Calculated properties

Al8P5As2Sb [R3m] was studied in vdW-DF-C09 (remark: doubtful: so small a gap may close between the k-points), where its calculated band gap equals 0.0 eV. rhombohedral YIn₂GaO₆ [R3, #146] was studied in PET-MAD-S 1.6 (machine-learned potential), where its volume per atom equals 12 Å³ per atom. hexagonal BaPtIn [P6̄m2, #187] was studied in GGA-PBE, where its heat of formation equals -0.7 eV per atom. hexagonal Pt₆TiSi₂ [P6̄, #174] was studied in r²SCAN, where its volume per atom equals 15 Å³ per atom. Within GFN1-xTB (tight binding), monoclinic Co₃NiSi₈ [C2/m, #12] (+0.5% uniaxial strain along [010]) is found to have an elastic strain energy of 0.135 meV/atom and an axial stress under uniaxial loading (tensile positive) of 0.585 GPa. Within LDA, orthorhombic MnMoO₄ [Cmmm, #65] (-0.5% biaxial strain in the (010) plane) is found to have a distance from molybdenum to the furthest atom in its first coordination sphere of 1.979 Å and an out-of-plane strain ε⊥ for the (010) orientation of 0.213 %. Within GGA-PBEsol, NiTe [Cmcm] is found to have an average DOS within approximately ±0.4 eV of the Fermi level of 0.615 states/eV per atom. Within GGA-PBE, monoclinic MnPt₃O₈ [C2/m, #12] (+1.5% biaxial strain in the (001) plane) is found to have a lattice parameter a of 9.083 Å, a b-axis length of 6.321 Å, a c-axis lattice parameter of 4.519 Å, a density ρ of 9.832 g/cm³, an average nearest-neighbour interatomic distance of 1.970 Å and a shortest Pt–neighbor distance in the first coordination shell of 2.008 Å. Within SevenNet-0 (machine-learned potential), orthorhombic GeTi₃O₈ [Pmmm, #47] is found to have a heat of formation of -2.7 eV per atom. Within LAK, tetragonal Ga₅PAs₄ [I4̄m2, #119] is found to have a heat of formation of -0.5 eV per atom. Within GGA-PBEsol, NaAsSeTe [R3m] is found to have a density ρ of 5.008 g/cm³, an average nearest-neighbour interatomic distance of 2.818 Å, a lattice parameter a of 4.018 Å, a c-axis lattice parameter of 21.67 Å and a mean distance d_avg of the 6 nearest atoms from the As site of 2.791 Å. Within GGA-PBE, rhombohedral Al₂PAs [R3m, #160] (remark: without LO-TO splitting) is found to have a highest optical phonon frequency at Γ of 409 1/cm. Within WC, rocksalt CrN (remark: not the ground state) is found to have an average DOS within approximately ±0.2 eV of the Fermi level of 1.148 states/eV per atom, a mean Fermi speed of 2.527 10⁵ m/s, a spin polarization around the Fermi energy of 54.32 % and a maximum local spin moment of 1.700 Bohr magnetons. Experiment gives it an ordered moment of 2.4 μB (for Cr, in the orthorhombic phase below the Néel point, by neutron diffraction). Within LAK, orthorhombic VMo₃P₄ [Pmm2, #25] is found to have an average DOS within approximately ±0.2 eV of the Fermi level of 0.515 states/eV per atom. Within revPBE, LiMg14Sn [Amm2] (remark: doubtful: it includes the strain energy of another functional's geometry) is found to have a heat of formation of 0.0 eV per atom. orthorhombic CaS₃ [Pmm2, #25] was studied in r²SCAN (remark: doubtful: it includes the strain energy of another functional's geometry), where its heat of formation equals -0.9 eV per atom. Within LDA, tetragonal SrTiO3 [I4/mcm] is found to have a heat of formation of -3.6 eV per atom. Experiment gives SrTiO3 (Pm-3m) a formation enthalpy of -3.4666 eV/atom (298 K). Within GFN1-xTB (tight binding), orthorhombic TiV₂WN₄ [Pmm2, #25] (+1.6% biaxial strain in the (001) plane) is found to have an elastic strain energy of 7.827 meV/atom and an average of the two in-plane principal stresses (tension taken as positive) of 8.977 GPa. Within WC, monoclinic NbTi₅C₂N₂ [C2, #5] is found to have an average DOS within approximately ±0.2 eV of the Fermi level of 0.619 states/eV per atom. Within PET-OMAD-S (machine-learned potential), TaNbV2O10 [P4] (+3.38% shear strain between [100] and [001]) is found to have an elastic strain energy of 1.649 meV/atom and a shear stress of 1.191 GPa. Within PET-OMat-S (machine-learned potential), tetragonal KMnAs [P4/nmm, #129] is found to have a volume per atom of 24 Å³ per atom. Within MACE-MPA-0 (machine-learned potential), TiPt3Si3Ge [Pm] (+2% uniaxial strain along [010], other dimensions held) is found to have an elastic strain energy of 2.886 meV/atom and an axial stress under uniaxial loading (tensile positive) of 2.933 GPa. Ga2InBi3 [P-3m1] was studied in GGA-PBE, where its average DOS within approximately ±0.2 eV of the Fermi level equals 0.497 states/eV per atom. hexagonal WReTe₄ [P6̄m2, #187] (at 0.5 GPa) was studied in LDA, where its average DOS within approximately ±0.2 eV of the Fermi level equals 0.588 states/eV per atom and its maximum local spin moment equals 0.000 Bohr magnetons.